Simulation summary

hexagonal Ag₅Si in P6̄2m by MACE-MPA-0 (machine-learned potential) => bulk modulus 82 GPa
cubic MnAg₃ in Pm3̄m by PBEsol (remark: not the ground state) => density of states within about 0.2 eV of the Fermi level 0.628 states/eV per atom, mean Fermi velocity 5.185 10⁵ m/s, spin polarisation near the Fermi level -50.34 %, shear modulus (Hill average) 30.86 GPa, Young's modulus (Hill average) 84.80 GPa, elastic constant C11 130.6 GPa
delafossite ScCuO2 in R-3m by HSE06 => calculated band gap 3.66 eV; vs experiment: optical gap 3.88 eV (3-layer polytype, powder, UV-vis absorption spectra)
rhombohedral Ti₂Se₃ in R3̄m by HSE06 => density of states within about 0.2 eV of the Fermi level 0.435 states/eV per atom